hexagonal RbCr2AsTe2 in P-6m2 was studied in r²SCAN+rVV10, where its largest atomic moment equals 3.06 μB, its magnetisation equals 0.00 T and its lead of parallel spins over the best other order equals -90.6 meV per magnetic atom.
Within r²SCAN0, cubic Cs2CaBeF6 in Fm-3m is found to have a calculated least direct gap of 11.08 eV, a density of 4.89 g/cm³ and an energy above competing phases of 252 meV/atom.
Experimentally, Mn0.5Cr0.5O2 (alloy, orthorhombically distorted rutile, CaCl2 type, Pnnm) has a saturation moment per atom of 0.107 μB. orthorhombic MnCrO4 in Cmcm was studied in PBE+U, where its largest atomic moment equals 4.17 μB, its magnetisation equals 0.71 T and its lead of parallel spins over the best other order equals 1 meV per magnetic atom.
Within rev-vdW-DF2, trigonal LiBa2Ca2N3 in P3m1 is found to have a formation energy of -0.7 eV per atom.
Experimentally, FeO (R-3m) has a volume of 10.05 Å³/atom (10 K, diffraction). triclinic FeO in P-1 was studied in r²SCAN+U, where its volume equals 10 Å³ per atom.
Within r²SCAN, monoclinic TaI3Br in C2/m is found to have an electronic permittivity by r2SCAN of 6.57.
Within HSE, Li5AsSe4 in P21/m is found to have a calculated least direct gap of 0.74 eV.
Within r²SCAN+U, triclinic FeTcO3 in P-1 is found to have a calculated least direct gap of 1.26 eV.
FeRhF6 in R-3 was studied in GGA-PBE, where its density equals 4.28 g/cm³, its energy above competing phases equals 17 meV/atom and its cohesive energy equals 4.04 eV/atom.
Within r²SCAN+D4, orthorhombic LiScSe2 in Imma is found to have a volume of 20 Å³ per atom.
trigonal Cs2LiAlF6 in P-3m1 was studied in HSE, where its calculated band gap equals 9.4 eV.
Within r²SCAN, ScTiW2B6 in Amm2 is found to have a density of 9.12 g/cm³, an energy above competing phases of -23 meV/atom, a cohesive energy of 6.96 eV/atom and a states at Fermi level of 0.20 per eV per atom.
Within r²SCAN, trigonal Li2LuAsS in P3m1 is found to have a bulk modulus of 56 GPa.
Within r²SCAN+U, orthorhombic FeCrF6 in Imma is found to have a density of 2.72 g/cm³.
triclinic Mn2FeReO6 in P1 was studied in r²SCAN+U, where its calculated least direct gap equals 0.56 eV.
Within r²SCAN, orthorhombic LaRhTe in Pnma is found to have a ratio of the density of states at the Fermi level to its mean on the emptier side of 0.060 and a mean density of states on the emptier side of 0.47 per eV per atom.